compound & space group & case & functional & remark & result & measured \\
\hline
Hf-Ru-Rh-In compound HfRuRhIn & P$\bar{4}$3m, #215 & +1.5% (111) biaxial strain & GAM & - & cell volume per atom 17.4 A^3/atom & - \\
AlBiS & Cmc21 & - & PBEsol & - & enthalpy of formation -0.53 eV atom⁻¹ & - \\
Nb-W-Mo-Co compound Nb$_2$WMoCo$_8$ & P3m1, #156 & - & PBEsol & - & incompressibility 281 GPa & - \\
Cr-Ru-Rh compound CrRu$_2$Rh$_6$ & C2/m, #12 & -1.2% (001) biaxial strain & r2SCAN & - & cell volume per atom 13.2 A^3/atom & - \\
GeO$_2$ (germanium dioxide) & I4/m, #87 & - & GLLB-SC & - & computed E$_g$^dir 5.334 eV & GeO2 (rutile, P42/mnm): band gap 4.6 eV (single crystal, spectroscopic ellipsometry) \\
La-Zn-Al compound LaZn$_3$Al & I4mm, #107 & -0.8% uniaxial deformation along [110] & r2SCAN & - & density of states within about 0.2 eV of the Fermi energy 0.396 states/eV per atom; E(ε) − E(0) 0.476 meV/atom; uniaxial stress σ (positive in tension) -0.873 GPa & - \\
calcium scandium copper germanide (Ca$_2$ScCu$_4$Ge$_3$) & P$\bar{4}$m2, #115 & - & PBEsol & - & incompressibility 84 GPa & - \\
Cd5 S4 Te1 & I$\bar{4}$, #82 & - & HSE06 & - & cell volume per atom 27.3 A^3/atom & - \\
scandium gold oxide (ScAu$_3$O$_6$) & P$\bar{1}$, #2 & - & SCAN+rVV10 & - & computed E$_g$ 1.48 eV & - \\
Br1 La1 Ni1 O6 & P312, #149 & same cell size and shape as LaNiO$_6$I & r2SCAN & - & incompressibility 105 GPa & - \\
Pt-Cd-Al compound Pt$_4$Cd$_3$Al & I4/mmm, #139 & - & SevenNet-0 (machine-learned potential) & - & lowest Γ-point phonon frequency excluding acoustic modes (imaginary reported as negative) 47.01 1/cm & - \\
Lu-Ru-Ga-Zn compound Lu$_3$RuGa$_2$Zn$_3$ & P$\bar{6}$2m, #189 & same cell size and shape as Sc$_3$RuGa$_2$Zn$_3$ & SOGGA & - & density of states within about 0.2 eV of the Fermi energy 0.821 states/eV per atom & - \\
tin titanium molybdenum sulfide (SnTiMoS$_6$) & P3m1, #156 & - & HSEsol+SOC & - & computed E$_g$ 0.00 eV & - \\
O8 P1 Sc2 V1 & I$\bar{4}$m2, #119 & - & LAK & - & hole effective mass (harmonic mean over directions) 5.014 m_0 & - \\
Ca-Ni-Pd-Zn compound Ca$_4$NiPd$_3$Zn$_2$ & C2, #5 & - & PBEsol & without LO-TO splitting & top zone-centre optical mode 220 1/cm & - \\
Hf2 S2 Se8 Sn3 & P3m1, #156 & +1.5% (0001) biaxial strain & rev-vdW-DF2 & - & E(ε) − E(0) 4.261 meV/atom; average in-plane normal stress (+ tensile, − compressive) 1.806 GPa & - \\
C7H8N4Te & P21 & -1% biaxial strain in the (010) plane & HISS & doubtful & electron effective mass 4.33 m_0 & - \\
Y5Ge2O12 & C2/m & -2.4% uniaxial strain along [100] & r2SCAN & - & a-axis length 11.95 Å; b-axis lattice constant 5.782 Å; unit-cell edge length c 7.237 Å; crystallographic density D$_x$ 5.418 g/cc; mean nearest-neighbour (NN) spacing 2.063 Å; min. Y–1NN distance 2.245 Å & - \\
CSe2 & P42/mnm & - & HSE06+D3 & - & electron effective mass 1.23 m_0 & - \\
CuC$_2$N$_3$ (copper(I) dicyanamide) & Cmcm, #63 & - & rev-vdW-DF2 & - & median optical excitation energy 5.020 eV & - \\
TiRh4Zn2Ge & P4/mmm & +2% biaxial strain in the (001) plane & r2SCAN & - & a-axis length 4.294 Å; unit-cell edge length c 5.981 Å; crystallographic density D$_x$ 9.982 g/cc; mean nearest-neighbour (NN) spacing 2.606 Å; min. Ti–1NN distance 2.638 Å; maximum first-shell Ti–neighbour separation r$_{max}$ 2.638 Å & - \\
Al4 As4 Ga1 Sb1 & Imm2, #44 & +1.5% (001) biaxial strain & GFN1-xTB (tight binding) & - & cell volume per atom 23.1 A^3/atom & - \\
HfZrN2 & P-6m2 & started as P3m1 & r2SCAN & - & computed E$_g$ 0.00 eV & - \\
Mn-Au-Ag compound MnAu$_2$Ag$_6$ & P$\bar{1}$, #2 & +2% [100] uniaxial strain, lateral dimensions fixed & HISS & - & density of states within about 0.2 eV of the Fermi energy 0.241 states/eV per atom; spin polarization P close to the Fermi level -5.73 %; highest spin moment of any atom 4.652 Bohr magnetons & - \\